First-principles data

We ran MACE-MPA-0 (machine-learned potential) on CsCl-type RuSi in Pm-3m and found that its polycrystalline P-wave velocity is 7.414 km s⁻¹, its v$_{t}$ (polycrystal) is 3.744 km s⁻¹ and its Debye characteristic temperature from elastic data is 536.9 K.
We ran PET-OMat-S (machine-learned potential) on Fe in Fm$\bar{3}$m, cubic and found that its polycrystalline P-wave velocity is 5.170 km s⁻¹, its v$_{t}$ (polycrystal) is 3.331 km s⁻¹ and its Debye characteristic temperature from elastic data is 499.9 K. Experimentally, Fe (Im-3m) has a longitudinal speed of sound of 5957 m/s (293 K, soft iron) and a transverse speed of sound of 3220 m/s. Experimentally, Fe (phase not stated) has a Debye temperature of 467 K (calorimetric, approximate high-temperature limit).
We ran SevenNet-0+D3(BJ) (machine-learned potential) on Li$_{3}$SrGaTe$_{4}$ in P$\bar{4}$3m, cubic and found that its polycrystalline P-wave velocity is 3.046 km s⁻¹, its v$_{t}$ (polycrystal) is 1.562 km s⁻¹ and its Debye characteristic temperature from elastic data is 166.2 K.
When Li$_{3}$In in Fm$\bar{3}$m, cubic is calculated with PET-OMat-S (machine-learned potential), the polycrystalline P-wave velocity is 3.749 km s⁻¹, the v$_{t}$ (polycrystal) is 2.150 km s⁻¹ and the Debye characteristic temperature from elastic data is 270.0 K.
We ran SevenNet-0 (machine-learned potential) on zinc-blende GaBi in F$\bar{4}$3m, cubic and found that its polycrystalline P-wave velocity is 2.403 km s⁻¹, its v$_{t}$ (polycrystal) is 1.088 km s⁻¹ and its Debye characteristic temperature from elastic data is 113.7 K.
When Mg$_{3}$BIn in Pm$\bar{3}$m, cubic is calculated with MACE-MPA-0 (machine-learned potential), the polycrystalline P-wave velocity is 4.946 km s⁻¹, the v$_{t}$ (polycrystal) is 2.442 km s⁻¹ and the Debye characteristic temperature from elastic data is 303.7 K.
We ran PET-MAD-S 1.6 (machine-learned potential) on LaYOsMg in F-43m and found that its polycrystalline P-wave velocity is 3.361 km s⁻¹, its v$_{t}$ (polycrystal) is 1.610 km s⁻¹ and its Debye characteristic temperature from elastic data is 188.2 K.
We ran PET-OMat-S (machine-learned potential) on ScPd$_{3}$ in Pm$\bar{3}$m, cubic (on the lattice of ScAl3) and found that its polycrystalline P-wave velocity is 4.110 km s⁻¹, its v$_{t}$ (polycrystal) is 2.106 km s⁻¹ and its Debye characteristic temperature from elastic data is 271.6 K.
When C in Fd$\bar{3}$m, cubic is calculated with GGA-PBEsol, the polycrystalline P-wave velocity is 18.02 km s⁻¹, the v$_{t}$ (polycrystal) is 12.18 km s⁻¹ and the Debye characteristic temperature from elastic data is 2225 K. Experiment gives it a longitudinal speed of sound of 18.15 km/s (295 K, Voigt-Reuss-Hill average of measured elastic constants), a transverse speed of sound of 12300 m/s (diamond) and a Debye temperature of 1860 K (diamond, 3-layer polytype, calorimetric, fitted where Cm = half of 3R).
We ran PET-OMat-S (machine-learned potential) on Sr$_{2}$FeCuO$_{6}$ in Fm$\bar{3}$m, cubic and found that its polycrystalline P-wave velocity is 6.170 km s⁻¹, its v$_{t}$ (polycrystal) is 3.478 km s⁻¹ and its Debye characteristic temperature from elastic data is 505.4 K.
When AgCo2 in P-3m1 is calculated with GGA-PBE, the polycrystalline P-wave velocity is 4.954 km s⁻¹, the v$_{t}$ (polycrystal) is 2.590 km s⁻¹ and the Debye characteristic temperature from elastic data is 363.8 K.
When Zr$_{4}$CN$_{3}$ in Pm$\bar{3}$m, cubic is calculated with PET-MAD-S 1.6 (machine-learned potential), the polycrystalline P-wave velocity is 7.620 km s⁻¹, the v$_{t}$ (polycrystal) is 4.607 km s⁻¹ and the Debye characteristic temperature from elastic data is 655.6 K.
We ran rigid-ion Morse (force field) on Mg4TiSnO8 in F-43m and found that its polycrystalline P-wave velocity is 7.497 km s⁻¹, its v$_{t}$ (polycrystal) is 3.848 km s⁻¹ and its Debye characteristic temperature from elastic data is 573.0 K.
We ran GFN1-xTB (tight binding) on rock-salt TiC in Fm$\bar{3}$m, cubic and found that its polycrystalline P-wave velocity is 9.516 km s⁻¹, its v$_{t}$ (polycrystal) is 5.254 km s⁻¹ and its Debye characteristic temperature from elastic data is 814.5 K. As measured, it has a longitudinal speed of sound of 10.12 km/s (ceramic, ultrasonic pulse-echo), a transverse speed of sound of 6.1 km/s (ceramic, 96% dense, pulse-echo ultrasonic) and a Debye temperature of 940 K (from elastic constants, per gram-atom of alloy).
When ordered Ca$_{0.5}$Sr$_{0.5}$SnO$_{3}$ in Fm$\bar{3}$m, cubic is calculated with rigid-ion Morse (force field), the polycrystalline P-wave velocity is 6.973 km s⁻¹, the v$_{t}$ (polycrystal) is 4.019 km s⁻¹ and the Debye characteristic temperature from elastic data is 562.0 K.
When cubic ZrOS is calculated with PET-OMAD-S (machine-learned potential), the polycrystalline P-wave velocity is 6.368 km s⁻¹, the v$_{t}$ (polycrystal) is 3.196 km s⁻¹ and the Debye characteristic temperature from elastic data is 430.7 K.
We ran PET-OMat-S (machine-learned potential) on Co$_{3}$Fe in Pm$\bar{3}$m, cubic and found that its polycrystalline P-wave velocity is 5.705 km s⁻¹, its v$_{t}$ (polycrystal) is 2.952 km s⁻¹ and its Debye characteristic temperature from elastic data is 441.6 K.
When fluorite-type AuGa$_{2}$ is calculated with PET-MAD-S 1.6 (machine-learned potential), the polycrystalline P-wave velocity is 3.382 km s⁻¹, the v$_{t}$ (polycrystal) is 1.383 km s⁻¹ and the Debye characteristic temperature from elastic data is 175.2 K. Measurements on it find a Debye temperature of 140 K (from 197Au recoil-free fraction, Mössbauer recoil-free fraction).
When Pt3Li in Pm-3m is calculated with PET-OMAD-S (machine-learned potential), the polycrystalline P-wave velocity is 4.413 km s⁻¹, the v$_{t}$ (polycrystal) is 2.404 km s⁻¹ and the Debye characteristic temperature from elastic data is 331.4 K.
We ran DFT-LDA on S in Pm-3m (remark: doubtful) and found that its polycrystalline P-wave velocity is 6.249 km s⁻¹, its v$_{t}$ (polycrystal) is 2.435 km s⁻¹ and its Debye characteristic temperature from elastic data is 324.5 K. Experimentally, S (α, orthorhombic, Fddd) has a Debye temperature of 527 K (298 K).
When InAl$_{5}$P$_{6}$ in Pmm2, orthorhombic is calculated with r²SCAN, the polycrystalline P-wave velocity is 7.306 km s⁻¹, the v$_{t}$ (polycrystal) is 4.132 km s⁻¹ and the Debye characteristic temperature from elastic data is 493.4 K.
We ran GGA-PBE on delta′-NbN in P63/mmc and found that its polycrystalline P-wave velocity is 8.204 km s⁻¹, its v$_{t}$ (polycrystal) is 4.715 km s⁻¹ and its Debye characteristic temperature from elastic data is 703.0 K. As measured, NbN (hexagonal epsilon-NbN, P63/mmc) has a longitudinal speed of sound of 8.77 km/s (ceramic, 300 K, ultrasonic interferometry), a transverse speed of sound of 4.91 km/s (ceramic, 300 K, ultrasonic interferometry) and a Debye temperature of 738 K (ceramic, 300 K, from elastic constants, ultrasonic interferometry).
When NiAu7 in Fm-3m is calculated with PET-OMat-S (machine-learned potential), the polycrystalline P-wave velocity is 3.037 km s⁻¹, the v$_{t}$ (polycrystal) is 0.918 km s⁻¹ and the Debye characteristic temperature from elastic data is 120.9 K.
When metacinnabar (HgS) is calculated with BLYP, the polycrystalline P-wave velocity is 3.026 km s⁻¹, the v$_{t}$ (polycrystal) is 1.493 km s⁻¹ and the Debye characteristic temperature from elastic data is 162.3 K. Experimentally, HgS (cinnabar, P3121) has a longitudinal speed of sound of 2.4 km/s and a transverse speed of sound of 1.27 km/s. Experimentally, HgS (phase not stated) has a Debye temperature of 152 K (calorimetric, extrapolated to 0 K).